* GaAl₂N₃ (#164): GW (G0W0 from PBE) calculated band gap 4.3 eV; vs expt.: GaAl2N3 (alloy, P63mc): band gap = 4.87 eV (film, optical transmittance and reflectance)
* MoZn₃ (#194): PBE (remark: doubtful) density of states within about 0.2 eV of the Fermi level 0.268 states/eV per atom
* NiCuAl (#156): PBE volume 13 Å³/atom
* NbSiC₂ (#156): PET-MAD-S 1.6 (machine-learned potential) volume 12 Å³/atom
* zinc-blende AlP, +1.2% (001) biaxial strain: HSE06@PBE calculated band gap 2.2 eV; vs expt.: unstrained AlP (sphalerite, F-43m): band gap = 2.5 eV (298 K)
* rock-salt BaSe (Fm-3m), at 2 GPa: PET-OMAD-S (machine-learned potential) volume 34 Å³/atom; vs expt.: BaSe (Fm-3m) at ambient pressure: volume = 35.94 Å³/atom (diffraction)
* CoB (#221): LAK density of states within about 0.2 eV of the Fermi level 0.414 states/eV per atom, mean Fermi velocity 2.811 10⁵ m/s
* TaNbC₂ (#164): PBEsol (remark: without LO-TO splitting) top optical phonon 622 cm-1
* Ba₂CuO₂Cl (#166), +1% uniaxial deformation along [0001]: PBEsol lowest optical phonon at the zone centre (negative if imaginary) 43.66 cm⁻¹, mean lattice thermal conductivity at 300 K 3.013 W/(m K), lattice thermal conductivity across the c axis at 300 K 3.288 W/(m K), lattice thermal conductivity along the c axis at 300 K 2.461 W/(m K), mean lattice thermal conductivity at 300 K with a single isotope of each element 3.029 W/(m K)
* Cd₂SSe (#115): revTPSS hole mass (harmonic mean over directions) 0.241 m_e
* rock-salt CsCl: PBE calculated band gap 4.8 eV; vs expt.: CsCl (Pm-3m): band gap = 8.2 eV
* SrCa₃F₈ (#221): PET-OMAD-S (machine-learned potential) transverse speed of sound in a polycrystal 3.390 km/s, elastic Debye temperature 468.0 K